First-principles data

Formula & Symmetry & Case & experiment & Theory & Result \\
\hline
IBrCl₂ & P1̄, #2 & - & - & rev-vdW-DF2 & net spin moment 0.0 μ_B/atom \\
TlInI2 & Amm2 & - & - & r2SCAN+rVV10 & net spin moment 0.0 μ_B/atom \\
CsV₂O₅ & P2₁/m, #11 & - & - & r2SCAN & maximum on-site magnetic moment 0.42 μB; magnetisation μ0M 0.08 T; magnetic energy difference ΔE = E_other − EFM (lowest-energy other order) 4 meV per magnetic atom \\
KLiF₂ & C2/c, #15 & - & - & r2SCAN & net spin moment 0.0 μ_B/atom \\
PbSiSe₃ & P2₁/c, #14 & - & - & DD-RSH-CAM with spin-orbit coupling & theoretical bandgap difference (lowest direct − fundamental, DD-RSH-CAM) 0.02 eV \\
Ag2CuPtO4 & P2/m & - & - & r2SCAN & density 8.50 g/cm^3; energy relative to the most stable decomposition products -14 meV per atom; atomisation energy per atom 3.84 eV atom⁻¹ \\
trirutile FeTa₂O₆ & - & - & - & r2SCAN+U & net spin moment 0.0 μ_B/atom \\
ScCoGeH₂ & Cm, #8 & spin-unpolarized & - & r2SCAN+rVV10 & density 5.70 g/cm^3; atomisation energy per atom 4.02 eV atom⁻¹; total density of states (TDOS) at EF 0.309 per eV per atom \\
BaPtO3 & P63/mmc & - & - & PBE & volume 16 Å3/atom \\
CsSnI₃ & Pnma, #62 & - & - & r2SCAN & formation enthalpy -1.1 eV atom⁻¹ \\
K₃As₇ & R3, #146 & - & - & r2SCAN & volume 36 Å3/atom \\
CuInTe2 & I-42d & - & volume = 29.33 Å³/atom (diffraction) & HSE06 & volume 31 Å3/atom \\